Calculated properties

WC gives a neutral vacant Mg site (Va<sub>Mg</sub>) (site 1 of 2) in Mg<sub>3</sub>ZnO<sub>4</sub> in R-3m (32-atom simulation cell) (remark: doubtful: the moment doesn't fit the electron count, so bands are partly filled on this k-mesh) a theoretical largest spacing between adjacent energy levels near the Fermi level of 3.052 eV and a theoretical HOMO-LUMO energy gap ΔE<sub>HL</sub> of 0.000 eV.
PBE+D3(BJ) predicts that a two-dimensional crystal of TiSnS<sub>4</sub> in C2/m (1-layer slab) has a density of states N(E) averaged over approximately E<sub>F</sub> ± 0.2 eV of 0.122 states/eV per atom.
PBE predicts that the (0001) surface of InCu3O2 in R-3m (13.1 Å film) has an ionization potential of 4.3 eV.
LDA predicts that a neutral O interstitial in cubic SrTiO3 in Pm-3m (40-atom cell) has a M<sub>tot</sub> per cell of 2 Bohr magnetons.
PBE+D3(BJ) gives PtSTe in P6<sub>3</sub>mc a cell parameter a of 3.624 angstrom, a c of 10.82 angstrom, a theoretical density of 9.570 g cm⁻³, an average nearest-neighbor distance of 2.572 angstrom and an average interlayer spacing of 5.412 angstrom.
SCAN predicts that Sr substituting for La in LaRhO3 in Pnma (25% Sr) (remark: doubtful) has a M<sub>tot</sub> per cell of 0.000 Bohr magnetons and a largest local magnetic moment (spin contribution) of 0.000 Bohr magnetons.
r2SCAN predicts that the fcc metallic silver(111) surface (14.4 Å thick) has an electron work function of 4.4 eV. Experimentally, it has a work function of 4.62 eV (fcc, (111) face, 295 K, UPS secondary electron cut-off).
LDA predicts that a two-dimensional crystal of orthorhombic stannous selenide in Pnma (2 layers thick) has an electron affinity χ of 3.9 eV. Experiment gives SnSe (orthorhombic (GeS-type, Pnma)) an electron affinity of 4.03 eV ((100) face, photoemission plus optical absorption).
PBE gives the Co<sub>3</sub>Pd(110) surface in Pmmm (4.1 Å thick) a theoretical band gap of 0.0 eV.
WC predicts that the (001) surface of rock-salt KCl in Fm-3m (15.6 Å film) has a theoretical lowest direct bandgap of 5.162 eV. In experiments on bulk KCl (rock-salt, Fm-3m), the band gap is 8.5 eV (approximate).
PBEsol gives a (0001) film of Fe3Sn (about 8 Å thick, with Ge for the outermost Sn) a magnetic moment per atom of 1.7 μB/atom.
LDA predicts that a (100) surface slab of TaTiSi<sub>2</sub> (thickness ≈ 10 Å, indices referred to the ordered cell, Zr substituted for the outermost Ti) has an average nearest-neighbor distance of 2.553 angstrom, a separation of the outermost nuclei along the surface normal of 9.154 angstrom and a distance from a substituted site to the nearest host atom in the film of 2.634 angstrom.